With r2SCAN-L, we obtain for trigonal ScAgS2 [P3m1, no. 156] a volume of 21 Å³ per atom. Calculations on BeZn5SSe5 [Pm] with DFT-PBEsol yield a volume of 21 Å³ per atom. With DFT-HSE06, we obtain for In2AsN [P4/mmm] (at 4 GPa) a volume of 17 Å³ per atom. With DFT-PBEsol, we obtain for rhombohedral Au3Cd2Si [R-3m, no. 166] a volume of 18 Å³ per atom. With PET-OMat-S (machine-learned potential), we obtain for Na3MnH6 [R-3] a volume of 11 Å³ per atom. With DFT-r2SCAN, we obtain for monoclinic InNaRb2ICl3 [Pm, no. 6] a volume of 36 Å³ per atom. Calculations on Rb2SiH6 [Fm-3m] with DFT (LDA) yield a volume of 13 Å³ per atom. With r2SCAN+D3(BJ)-ATM, we obtain for orthorhombic PdCs2O2 [Cmc21, no. 36] a volume of 21 Å³ per atom. With DFT-HSE06, we obtain for tetragonal CaCs2H2F2 [I4/mmm, no. 139] (1 GPa) a volume of 22 Å³ per atom. Calculations on orthorhombic Hf2BiNaO6 [Imm2, no. 44] (uniaxial [001] strain of -2%) with DFT-r2SCAN yield a volume of 13 Å³ per atom. Calculations on orthorhombic ordered MnS0.5Te0.5 [Pmn21, no. 31] (1.5 GPa) with PET-OMat-S (machine-learned potential) yield a volume of 25 Å³ per atom. With rMS-RPBEl, we obtain for tetragonal In2ZnTi [P4/mmm, no. 123] a volume of 19 Å³ per atom. Calculations on orthorhombic ZnPb3STeSe2 [Amm2, no. 38] with MS1 yield a volume of 30 Å³ per atom. Calculations on orthorhombic Hf2ScN3 [Immm, no. 71] with PET-MAD-S 1.6 (machine-learned potential) yield a volume of 12 Å³ per atom. Calculations on cubic NbLi3S4 [P-43m, no. 215] with DFT-r2SCAN yield a volume of 28 Å³ per atom. With GFN1-xTB (tight binding), we obtain for monoclinic WSSe [Cm, no. 8] (remark: doubtful: it relaxed to a cell whose proportions differ from the given one's by over 8%) a volume of 18 Å³ per atom. With r2SCAN+SOC, we obtain for tetragonal ordered Ca4Sn0.5Ge0.5P [I4/mmm, no. 139] (3 GPa) a volume of 28 Å³ per atom. With DFT (LDA), we obtain for trigonal SnHfS4 [P-3m1, no. 164] (+1.5% equibiaxial strain in (0001)) a volume of 22 Å³ per atom. Calculations on orthorhombic Pt2Nb [Immm, no. 71] (+1.6% equibiaxial strain in (001)) with rVV10 yield a volume of 17 Å³ per atom. As measured, unstrained Pt2Nb (Immm) has a volume of 15.60 Å³/atom (diffraction). With PET-OMAD-S (machine-learned potential), we obtain for hexagonal RuB (ruthenium monoboride) [P63/mmc, no. 194] a volume of 10 Å³ per atom. With DFT-HSE06, we obtain for tetragonal Al3Ni4W [I4/mmm, no. 139] a volume of 12 Å³ per atom. Calculations on orthorhombic In3Co3Ir3Hf2Lu [Imm2, no. 44] with DFT-PBEsol (remark: not the ground state) yield a volume of 16 Å³ per atom. With r2SCAN+D3(BJ), we obtain for triclinic In2AsPSe8 [P1, no. 1] a volume of 28 Å³ per atom. Calculations on tetragonal Ca4ClF3At4 [I-42m, no. 121] with r2SCAN+D3(BJ) yield a volume of 27 Å³ per atom.